First-principles data

NaH (sodium hydride) in P6₃/mmc, No. 194
functional: HSE06
frequency of the highest optical mode at Γ calculated with the HSE06 hybrid functional, neglecting LO–TO splitting: 919 cm⁻¹
HSE06 IIR of the most intense line: 1870 km/mol per formula unit
summed intensity of all IR-active modes per unit volume with the HSE06 hybrid functional: 101.24 km/mol per Å³
HSE06 intensity of the strongest IR band as a share of the total IR intensity: 66 %
wavenumber of the most intense infrared band calculated with HSE06: 499 cm⁻¹
experiment: NaH (Fm-3m): highest zone-centre phonon = 500.3 cm⁻¹ (powder, zone-centre TO phonon)

LuCu₆Ta₇O₂₂ in C2, No. 5, (11-1)-oriented surface
functional: r2SCAN
γ_surf: 1.01 J/m2

LiCrO₂ (lithium chromium oxide) in Pnma, No. 62, temperature: 300, grain: 20
functional: Boltzmann equation in r²SCAN
r2SCAN BTE mode-averaged phonon linewidth normalized by frequency at room temperature: 1.18 %
proportion of κL due to wave-like phonon tunnelling at room temperature (Boltzmann equation, r2SCAN): 3.00 %

Nb5P3 in I4/mcm, spin-orbit: if heavy
functional: isotropic Eliashberg theory in r²SCAN
r2SCAN-based isotropic Migdal–Eliashberg critical temperature corrected for spin-orbit interaction where applicable: 15.0 K

Mn₃Co₃GeSiP in P-6, No. 174
functional: phonons alone in PBEsol, with the spins held in order, at 300 K
electron-phonon resistivity ρe-ph at room temperature: 47.25 μΩ-cm
phonon-limited electron mean free path at room temperature: 7.2 nm

LiTi₃O₄ in C2/m, No. 12, (31-1)-oriented surface
functional: r2SCAN
work function Φ: 1.97 eV

BiSn₄PTe₄ in R3m, No. 160
functional: r2SCAN
V/N: 31.1 Å³/atom

In4Te7Se3 in Pm
functional: MPB, on r²SCAN+rVV10 with the gap of HSE06
minimum pitch between two waveguides at 1550 nm: 874 nm